Simulation summary

[MACE-MPA-0 (machine-learned potential)] BiZnSbO in P4/nmm: lowest optical phonon frequency at Γ (imaginary shown as negative) = 21.22 cm-1
[MS0] GeTeS4 in P2/m: calculated minimum direct energy gap = 0.537 eV
[GGA-PBEsol] CdO2Pb4S12Sr4Zn in P-4 (remark: without LO-TO splitting): highest Γ-point phonon frequency = 507 cm-1
[r2SCAN meta-GGA] C2N2NbZr3 in R-3m: enthalpy of formation = -1.47 eV per atom
[PBEsol+SOC] Li4MnTe4 in I-42m: density of states N(E) averaged over approximately EF ± 0.2 eV = 0.399 states/eV per atom, largest single-site spin moment (m_max) = 3.315 Bohr magnetons, highest atom-resolved orbital moment mL in absolute value = 0.142 Bohr magnetons
[HSE06+D3] C2H8Cl2N4Se2Zn in P-1: calculated density = 2.307 g/cm3, average nearest-neighbor distance = 1.335 Å, unit-cell parameter a = 7.153 Å, unit-cell edge length b = 7.331 Å, unit cell dimension c = 12.09 Å, first-shell ⟨d⟩ at the Se site = 1.882 Å
[MACE-MPA-0 (machine-learned potential)] CoPt6In in P4/mmm, -1% biaxial strain in the (001) plane (remark: not the ground state): strain-induced change in total energy = 2.211 meV per atom, direction-averaged in-plane stress σip (positive for tension) = -2.337 GPa
[GGA-PBEsol] Ag3Mn3S8V in R-3m, -0.75% biaxial strain in the (0001) plane: mean atomic volume = 16.8 Å³/atom
[GGA-PBEsol] ferroelectric orthorhombic zirconium dioxide: mean atomic volume = 11.2 Å³/atom [expt.: volume 11.28 Å³/atom (diffraction)]
[DFT-LDA] Al2GeP4Sn in Fmm2: density of states N(E) averaged over approximately EF ± 0.2 eV = 0.176 states/eV per atom
[SCC-DFTB+LJ (tight binding)] C9H5N in P-1, at 2 GPa: calculated minimum direct energy gap = 3.591 eV
[GGA-PBEsol] Hg2Pb3S8Zn3 in P3m1: harmonic average of the effective mass of holes over crystal directions = 0.384 mₑ
[MACE-MPA-0 (machine-learned potential)] Hf3O10Sr4 in I4/mmm, -1% biaxial strain in the (110) plane: mean atomic volume = 14.6 Å³/atom
[r2SCAN meta-GGA] Ga5SnSr5 in P-6m2: unit-cell parameter a = 5.770 Å, unit cell dimension c = 10.52 Å, calculated density = 4.958 g/cm3, average nearest-neighbor distance = 3.055 Å
[r2SCAN meta-GGA] Ag3F7Mn in Cm: largest single-site spin moment (m_max) = 2.555 Bohr magnetons
[r2SCAN+SOC] CaO4V2 in Fd-3m: net magnetization = 0.57 μ_B/atom
[PET-OMat-S (machine-learned potential)] B2BaBe2F2MgO6 in P-3: bulk elastic modulus = 100 GPa
[PET-OMat-S (machine-learned potential)] Lu3N2Sn2Ti in P3m1: lowest optical phonon frequency at Γ (imaginary shown as negative) = 49.64 cm-1
[GLLB-SC] cubic spinel cadmium indate, at 4 GPa (remark: doubtful): harmonic average of the effective mass of holes over crystal directions = 1.549 mₑ
[r2SCAN meta-GGA] Cd2PbSb4Si in I-42m: density of states N(E) averaged over approximately EF ± 0.2 eV = 0.206 states/eV per atom
[r2SCAN meta-GGA] Ti4InN3 in P63/mmc: bulk elastic modulus = 202 GPa
[SevenNet-l3i5 (machine-learned potential)] NaO2Ta in R3m: mean atomic volume = 11.2 Å³/atom
[r2SCAN meta-GGA] Co3GePdSi3 in R3, at 10 GPa: mean atomic volume = 11.3 Å³/atom
[r2SCAN0] PbPdTi in F-43m: calculated band gap Eg = 1.34 eV